| formula | space group | case | experiment | functional | result |
|---|---|---|---|---|---|
| Ga2SbB3N6 | P3m1 | - | - | revTPSS | DOS near EF (about ±0.4 eV) 0.137 states/eV per atom |
| ScInGa2O6 | R3 | - | - | MACE-MPA-0 (machine-learned potential) | E_form -2.30 eV atom⁻¹ |
| Ag1 Al1 | Fd-3m | - | Ag1 Al1 (R-3m): volume = 17.18 Å³/atom (diffraction) | MACE-MPA-0 (machine-learned potential) | average volume per atom 17.2 Å³ per atom |
| Sb4Se3Te3 | - | sheet, +1.5% biaxial strain in its plane | - | r2SCAN | nearest-neighbor distance averaged over all atoms 2.864 Å; vertical height h between the lowest and highest atoms 7.191 Å; minimum first-shell distance around Te 2.886 Å; maximum first-shell Te–neighbour separation r_max 3.243 Å |
| ordered Ba0.5Ca0.5TiO3 | Pm | - | - | PET-OMat-S (machine-learned potential) | average volume per atom 12.8 Å³ per atom |
| Ag1 Br1 Cl1 Na1 | R3m | -1.5% equibiaxial strain in (0001) | - | PBEsol | average volume per atom 22.5 Å³ per atom |
| ordered Sn0.5Si0.5O2 | P21 | +2.4% [100] uniaxial strain | - | MACE-MPA-0 (machine-learned potential) | E_strain 1.480 meV atom⁻¹; longitudinal stress in uniaxial tension (+) or compression (−) 1.309 GPa |
| Ga1 O8 Sc3 Zn2 | R-3m | - | - | PBEsol | volumetric mass density 4.795 g/cm³; nearest-neighbor distance averaged over all atoms 2.018 Å; cell length a 6.145 Å; c-axis lattice parameter 14.72 Å; mean bond length between the Sc site and its 6 nearest neighbours 2.096 Å |
| La2O3 | P6/mmm | started as P321 | La2O3 (Ia-3): volume = 18.62 Å³/atom (diffraction) | MACE-MPA-0 (machine-learned potential) | average volume per atom 22.9 Å³ per atom |
| Tl2LaLuS4 | C2/m | on the lattice of Cs2LaLuS4 | - | PBE | hole effective mass mh* harmonically averaged over directions 0.651 mₑ |
| anatase TiO2 | - | - | volume = 11.37 Å³/atom (298 K, diffraction) | MACE-MPA-0+D3(BJ) (machine-learned potential) | average volume per atom 11.6 Å³ per atom |
| Ba3 O9 Sn2 Zr1 | Pmm2 | keeping the Ba3ZrTi2O9 lattice | - | PBEsol | electron effective mass m* 0.29 mₑ |